Compound; Space group; System; observed; Theory; Remark; Result
RbKCaH₄; I4mm; -; -; revTPSS; doubtful; electron effective mass m* 0.84 m_0
tungsten dichloride dioxide (WO₂Cl₂); Pmc2₁; -; WO2Cl2 (Cc): band gap 2.8 eV (UV-vis diffuse reflectance); rVV10; -; calculated energy band gap 2.04 eV
magnesium sulfide (MgS); P4₂/mnm; lattice parameters set to MgSe values; -; GW (G₀W₀@r²SCAN); -; calculated direct gap E_g,dir 4.730 eV
NaBi₂TaO₆; R3; biaxially strained by +3% in the (101̄0) plane; -; DFT-LDA; -; calculated energy band gap 2.95 eV
FeCoNi₂; P4/mmm; biaxially strained by +1% in the (001) plane; -; hybrid DFT (HSE06); -; calculated energy band gap 0.00 eV
WAuNi₂; I4̄m2; -; -; hybrid DFT (HSE06); -; formation energy from the elements 0.34 eV atom⁻¹
TaCo₅; Cmmm; -; -; PBEsol+DMFT; -; "largest long-lived d-shell local moment in the paramagnetic state 0.550 Bohr magnetons; max. d-shell μ_inst 1.540 Bohr magnetons; ratio of the quasiparticle effective mass to the band mass 1.818"
MgCd₅Se₆; R3; -; -; DFT (r2SCAN); -; V/N 28.4 Å^3/atom
LiInP; P3̄m1; -; -; MS2; doubtful: it includes the strain energy of another functional's geometry; formation energy from the elements -0.46 eV atom⁻¹
Hf4CuGaC2; P-6m2; -; -; DFT (PBEsol); -; bulk modulus B 151 GPa
Zr₂SiP₃; P4̄m2; -; -; hybrid DFT (HSE06); -; calculated energy band gap 0.00 eV
rutile-type ruthenium dioxide; -; biaxially strained by -0.75% in the (001) plane; unstrained RuO2 (P42/mnm): volume 10.46 Å³/atom (diffraction); PET-OMat-S (machine-learned potential); -; V/N 10.5 Å^3/atom
CdCo₃O₄; P4̄m2; -; -; DFT (r2SCAN); not the ground state; "DOS within ~0.2 eV of E_F 0.254 states/eV per atom; spin polarization ratio near the Fermi energy -90.49 %; largest on-site spin moment 2.535 Bohr magnetons"
LiRhS₂; R3̄m; -; -; DFT (PBEsol); doubtful; "average electronic part of the relative permittivity 13.24; direction-averaged n(0) 3.639"
In₂AlAs₂Bi; Cm; lattice parameters set to In₂AlAs₂Sb values; -; DFT (r2SCAN); -; "⟨d_NN⟩ 2.556 Å; average nearest-neighbor distance at the 4-coordinate Bi site 2.807 Å"
Mg₂Pb₂SnS₅; R3m; uniaxial strain ∥ [0001]: +2.4%; -; MS0; -; calculated direct gap E_g,dir 1.297 eV
Pd₂Au₇; P3̄1m; -; -; EAM (force field); -; "second-order elastic constant C44 28.10 GPa; ν_H 0.413; polycrystalline longitudinal sound velocity 3.472 km/s; speed of sound (shear waves, polycrystal) 1.339 km/s; Debye temperature from elastic constants 177.7 K"
LaCdSi; Cmcm; -; -; DFT (PBEsol); -; DOS within ~0.4 eV of E_F 0.640 states/eV per atom
TiW2Pt; Ama2; -; -; DFT (PBEsol); doubtful; "electron-phonon coupling constant λ 1.189; 300 K electron mean free path 1.370 nm"
MoMnIrNi; Pmmm; -; -; DFT (r2SCAN); doubtful; magnetic moment 0.44 Bohr magnetons per atom
Ag2CdGeSe2Te2; C2; -1% uniaxial strain along [010]; -; hybrid DFT (HSE06); -; calculated direct gap E_g,dir 0.715 eV
LiOsCl₆; P1̄; -; -; DFT (r2SCAN); -; bulk modulus B 18 GPa
Al4NP2Sb; P-4m2; +1.6% biaxial strain in the (110) plane; -; hybrid DFT (HSE06); -; calculated energy band gap 0.72 eV
LuYO₃; P2/m; -; -; DFT (r2SCAN); -; calculated energy band gap 4.64 eV